At the revPBE+D3(BJ) level, monoclinic indium aluminum oxide (InAlO₃) in Cm (remark: doubtful) shows a hole effective mass m_h* harmonically averaged over directions of 2.787 mₑ.

According to DFT (PBE), monoclinic Cd₆SSe₂Te₃ in Cm (-1.5% biaxial strain in the (001) plane) has a distance from sulfur to the furthest atom in its first coordination sphere of 2.637 angstrom and a lattice strain perpendicular to the (001) planes of 1.701 %.

At the DFT (PBEsol) level, rhombohedral lithium thioantimonate(III) (Li₃SbS₃) in R3c shows a ΔH_f of -0.96 eV atom⁻¹.

At the DFT (PBE) level, tetragonal barium titanium tin oxide (Ba₃Ti₂SnO₉) in P4/mmm (at 12 GPa) shows a V/N of 12.7 Å^3/atom.

According to PBE+U, Mg9Gd2Os4Zn8 in I-42m has a V/N of 20.1 Å^3/atom.

According to DFT (PBE), Cr3Si-type Ti₃Pt has a V/N of 16.0 Å^3/atom. In experiments on Ti3Pt (Pm-3n), the volume is 15.91 Å³/atom (diffraction).

According to LDA (VWN), monoclinic ruthenium palladium nickel silicide (RuPd₂NiSi₄) in Pm has a DOS within ~0.2 eV of E_F of 0.264 states/eV per atom.

At the r2SCAN+rVV10 level, W3Hf5Si6Ge2 in Pmm2 shows a DOS within ~0.4 eV of E_F of 0.391 states/eV per atom.

At the DFT (PBE) level, delafossite PdCoO2 in R-3m (-1.2% uniaxial strain along [11-20]) (remark: doubtful) shows a DOS within ~0.2 eV of E_F of 0.205 states/eV per atom.

According to DFT (PBE), tetragonal ZrGeTe in P4/nmm has an elastic stiffness coefficient c44 of 46.75 GPa, a Hill-averaged Poisson ratio of 0.185, an aggregate compressional wave velocity V_P of 3.370 km s⁻¹, a shear sound speed (polycrystalline) of 2.095 km s⁻¹ and an elastic Debye temperature θ_D of 242.3 K.

According to WC, hexagonal zirconium molybdenum nitride (ZrMoN₂) in P6̄m2 has a ΔH_f of -1.26 eV atom⁻¹.

At the r2SCAN meta-GGA level, trigonal Mo₃Si₅C₈ in P3m1 (+0.75% biaxial strain in the (0001) plane) shows a lattice strain perpendicular to the (0001) planes of -0.364 %.

At the r2SCAN meta-GGA level, CrMnO4 in Cmmm (remark: doubtful: it includes the strain energy of another functional's geometry) shows a ΔH_f of -2.05 eV atom⁻¹.

According to rev-vdW-DF2, tetragonal AuAlTeSe in P4/nmm (-0.5% biaxial strain in the (001) plane) has a DOS within ~0.2 eV of E_F of 0.236 states/eV per atom, a strain energy of 0.593 meV per atom and a mean in-plane normal stress in the tension-positive convention of -0.754 GPa.

At the TASK level, KInS2 in R-3m (+1.5% biaxial strain in the (0001) plane) shows a hole effective mass m_h* harmonically averaged over directions of 0.798 mₑ.

According to MS2, rock salt tantalum(IV) carbide has a V/N of 11.0 Å^3/atom. Experiment gives it a volume of 11.04 Å³/atom (diffraction).